Calculated properties

crystal	space group	case	functional	remark	electron affinity [eV]	expt.
Bi1 O1 S2 Sb1	-	two-dimensional crystal	SCAN	doubtful	3.11	-
ScSbSe2Te	R3m	sheet, 1 layer	PBE+D3(BJ)	doubtful	4.97	-
Mo1 Se4 W1	Cm	two-dimensional crystal, 1 layer	LDA	-	4.03	-
rocksalt ZnO	-	(001) surface plane, 17.1 Å film	GGA-PBEsol	-	4.40	ZnO (P63mc): electron affinity = 4.2 eV (approximate value)
Ge1 Si5	Imm2	(100) surface plane, 5.8 Å film, hydrogen-capped	GGA-PBEsol	-	3.26	-
InGaZnO4	R3m	(11-20) surface, 6.7 Å film	PBE+D3	-	4.74	-
orthorhombic perovskite SrHfO3	Pnma	(100) surface plane, 11.6 Å film	GGA-PBEsol	-	2.15	-
Ce2 O6 Zr1	P-3m1	(10-10) surface plane, 13.2 Å film	GGA-PBE	-	3.62	-
S1 Se1 W1	-	two-dimensional crystal	rev-vdW-DF2	doubtful	3.35	-
BiSbS3	C2/m	sheet, 2 layers	PBE+D3(BJ)	-	4.92	-
Cd1 P2 Si1	-	(11-20) surface slab, about 8 Å thick (on the ordered crystal's own axes)	GGA-PBE	-	4.62	-
monoclinic YNbO4	-	(110) surface plane, 14.4 Å film	GGA-PBE	-	1.94	-
B2 N1 P1	R3m	(11-20) surface plane, 5.8 Å film	GGA-PBEsol	-	4.26	-
SiO2	-	(0001) film, about 9 Å thick	PBE0@PBE	-	3.90	-
Al2 Ga3 P5	R3m	(11-20) surface plane, 3.9 Å film	GGA-PBEsol	-	3.84	-
Cd1 Hg1 Te2	-	(11-20) surface slab, about 9 Å thick ({110} on the underlying cubic axes), with Se for the outermost Te	GGA-PBEsol	-	4.63	-
Al2 Ga2 In1 Sb5	R3m	(11-20) surface plane, 6.6 Å film	r²SCAN	-	4.64	-
wurtzite AlN	-	(10-10) surface plane, 16.2 Å film	r²SCAN	-	2.55	AlN (P63mc): electron affinity = 1.9 eV
Al2 As3 Ga1	Imm2	(010) surface plane, 18.3 Å film	RPBE	-	3.91	-
Al1 O3 Y1	R-3c	(11-20) surface plane, 10.5 Å film	LDA	-	2.88	-
LiP5	Pna21	(100) surface, 5.2 Å film	LDA	-	4.14	-
Hf1 O2	-	(001) surface slab, about 8 Å thick, with Ti for the outermost Hf	GGA-PBE	-	4.06	-
Cd2 S3 Se2 Zn3	R3m	(11-20) surface plane, 5.9 Å film	GGA-PBE	-	3.72	-
Te5 Zr1	-	two-dimensional crystal	GGA-PBEsol	doubtful: the k-points may have missed a band edge, or a crossing of bands	4.29	-
TiGeO4	P-421m	(001) surface, 17.6 Å film	GGA-PBEsol	-	4.29	-
Be2 Cd1 Hg1 S4	P3m1	(11-20) surface plane, 7.5 Å film	PBE+D3(BJ)	-	3.60	-
zinc-blende ZnS	F-43m	(110) surface, 11.4 Å film	LDA	-	4.05	electron affinity = 3.8 eV ((110) face, photoemission ionisation energy minus band gap)
NaLiAl2O4	C2/m	(010) surface, 4.3 Å film	GGA-PBE	-	2.48	-
K3 S4 Sb1	I-43m	(001) surface plane, 15.3 Å film	GGA-PBEsol	-	3.68	-
Al3NPAs	P3m1	(11-20) surface, 7.3 Å film	LDA	-	4.25	-
wurtzite GaN	-	(10-10) surface plane, 5.6 Å film	PBE+D3	-	3.70	electron affinity = 4.06 eV ((10-10) face, scanning tunnelling spectroscopy in vacuum)
wurtzite InSb	P63mc	(10-10) surface, 15.9 Å film	GGA-PBEsol	-	4.14	InSb (cubic, F-43m): electron affinity = 4.59 eV